Simulation summary

Q: What does r²SCAN give for a (111)-oriented surface of double perovskite NiMnIn2O6?
A: The ionization potential (IP) is 5.9 eV.

Task: estimate the HSE result for Na2WO4 (sodium wolframate) in No. 227.
Answer: κL along a at 300 K (HSE06, BTE) 1.74 W/m-K, HSE06-BTE κl ∥ b at 300 K 1.74 W/m-K, lattice thermal conductivity along the c axis at 300 K (BTE, HSE06) 1.74 W/m-K, Λ50 at 300 K (phonon BTE, HSE06) 8.5 nm, orientation-averaged phonon thermal conductivity at 300 K excluding phonon-isotope scattering (BTE with the HSE06 hybrid functional) 1.77 W/m-K and fractional four-phonon scattering rate Γ4/Γ_tot of heat-carrying phonons at 300 K from the HSE06 Boltzmann transport equation (BTE) 14.0 %

Q: What does r²SCAN give for MoCr2B4 in No. 71?
A: The max. atomic moment is 1.70 Bohr magnetons, the saturation magnetisation μ_0M_s is 0.00 T, the magnitude of the spin polarisation of the Fermi-level density of states is 0.00 % and the lowest energy among non-FM spin configurations, referenced to FM is -72 meV per magnetic atom.

Q: What does r²SCAN give for a (116)-oriented surface of TiCo4Ga3 in No. 139?
A: The E_vac − EF is 4.4 eV.

Q: What does r²SCAN+rVV10 give for ordered MgTe0.75Se0.25 in No. 115?
A: The theoretical bandgap energy is 2.7 eV.

Task: estimate the r²SCAN, of the electrons alone, at long wavelengths result for AcAlO3 in No. 221.
Answer: refractive index anisotropy (Δn) 0.000 and index of refraction 2.034

Q: What does r²SCAN+U give for La2FeGaO6 in No. 14?
A: The bulk modulus B is 178 GPa.

Q: What does r²SCAN+U give for SrFe(PO4)F2 in No. 14?
A: The average sound velocity vm is 3.56 km s⁻¹, the max. P-wave velocity VP over all directions is 7.08 km s⁻¹, the minimum acoustic velocity v_min over all propagation directions is 2.50 km s⁻¹, the polycrystalline acoustic impedance is 25.2 MRayl and the Cahill–Watson–Pohl κL,min at T = 300 K is 1.11 W/m-K.

Q: What does r²SCAN give for Sr5Rh6O18 in No. 204?
A: The average volume per atom is 14 Å³ per atom.

Task: estimate the r²SCAN result for Gd3SbO3 in C2/m.
Answer: average sound velocity vm 2.67 km s⁻¹, max. P-wave velocity VP over all directions 4.90 km s⁻¹, minimum acoustic velocity v_min over all propagation directions 2.24 km s⁻¹, polycrystalline acoustic impedance 35.7 MRayl and Cahill–Watson–Pohl κL,min at T = 300 K 0.67 W/m-K

Task: estimate the r²SCAN result for Mg2HgSe3 in No. 36.
Answer: average volume per atom 27 Å³ per atom

Q: What does r²SCAN give for MgRh2P in No. 62?
A: The theoretical bandgap energy is 0.0 eV.

Measurements on GaSe (R3m) find a band gap of 2.0 eV.
Task: estimate the HSE result for γ-gallium monoselenide.
Answer: theoretical smallest direct gap 1.86 eV

When MgSiO3 (clinoenstatite) is measured, the refractive index is 1.654 (at 589 nm, single listed index). When MgSiO3 (enstatite, Pbca) is measured, the size of the birefringence is 0.009 (single crystal, at 589 nm, natural gem mineral).
Task: estimate the r²SCAN, of the electrons alone, at long wavelengths result for akimotoite (magnesium metasilicate) in No. 148.
Answer: refractive index anisotropy (Δn) 0.030 and index of refraction 1.731

Q: What does r²SCAN give for Mn8H5 in P-4m2?
A: The max. atomic moment is 3.14 Bohr magnetons, the saturation magnetisation μ_0M_s is 0.01 T and the magnitude of the spin polarisation of the Fermi-level density of states is 8 %.

Task: estimate the HSE06+D3 result for SbSiTe3 in No. 148.
Answer: formation energy from the elements -0.1 eV atom⁻¹